Calculated properties

CsLaS2 [R-3m, no. 166], +2% (0001) biaxial strain by HSE06@PBE => calculated band gap Eg 3.37 eV
Hf3ZrO8 [Cmmm], at 15 GPa by GGA-PBEsol (remark: doubtful) => directionally averaged hole effective mass (harmonic mean) 0.697 m₀
Mn2FePd9 [P4/mmm, no. 123] by LDA => max. atomic spin moment ms 3.728 μ_B
SnGe2SiO8 [C2/m, no. 12], (001)-plane biaxial strain: +1%, cell clamped out of plane by r²SCAN => mean nearest-neighbor separation 1.853 Å, shortest center-to-vertex distance in the O coordination polyhedron 1.784 Å, maximum first-shell bond length around oxygen 2.045 Å
BaCoSO [Cmcm, no. 63], +1% (100) biaxial strain by WC => density of states within about 0.2 eV of the Fermi energy 0.559 states/eV per atom, spin polarisation near the Fermi level -86.67 %, max. atomic spin moment ms 2.381 μ_B; vs expt.: unstrained BaCoSO (orthorhombic, BaZnSO type, Cmcm): ordered moment = 3.017 μB (single crystal, for Co, 100 K, neutron Laue diffraction refinement)
GaAlPSb [Pmm2, no. 25] by GGA-PBE => Hill shear modulus 37.62 GPa, E_VRH 93.11 GPa, Poisson's ratio (Hill) 0.237, estimated Vickers hardness (empirical correlation) 5.681 GPa, vL (polycrystal) 5.175 km/s
CaLaTi2O6 [Fm-3m, no. 225], at a pressure of 4.5 GPa by GGA-PBE => mean atomic volume 11.8 Å³/atom
Ba3MgNb2O9 [P-3m1, no. 164] by optB86b-vdW => conduction-band effective mass 0.77 m₀
MgFe2O4 [I4_1/amd, no. 141] by GGA-PBEsol => total magnetic moment per atom 0.00 μB per atom; vs expt.: MgFe2O4 (spinel, Fd-3m): saturation moment per atom = 0.157 μB (extrapolated to 0 K)
hexagonal Gd2O3, -2% uniaxial strain parallel to [11-20] by GGA-PBE => max. atomic spin moment ms 6.880 μ_B
α-cristobalite SiO2 [P4_12_12, no. 92] by GGA-PBE => mean atomic volume 15.4 Å³/atom; vs expt.: volume = 14.35 Å³/atom (diffraction)
ZnPbSi [P6_3/mmc, no. 194] by MACE-MPA-0 (machine-learned potential) (remark: doubtful: the cell is unstable against strain in DFT) => C11 25.26 GPa, C12 87.22 GPa, C13 24.69 GPa, C33 64.52 GPa, C44 -3.27 GPa
SrCeO3 [P3m1, no. 156], -2% (0001) biaxial strain by PBEsol+U => mean atomic volume 14.8 Å³/atom
zinc-blende AlN by PBE0 => calculated minimum direct band gap 6.555 eV; vs expt.: AlN (F-43m): smallest direct gap = 5.93 eV (film, spectroscopic ellipsometry)
VNBr [P-3m1, no. 164], using the TaNBr cell parameters by GGA-PBE => calculated band gap Eg 0.00 eV
wurtzite Si0.5Ge0.5 [P6_3mc, no. 186], +1.2% (11-20) biaxial strain by GGA-PBEsol (remark: without LO-TO splitting) => highest optical phonon frequency at Γ 402 cm⁻¹; vs expt.: Si0.5Ge0.5 (diamond-type random alloy, Fd-3m): highest zone-centre phonon = 490 cm⁻¹ (film, 300 K, Raman scattering)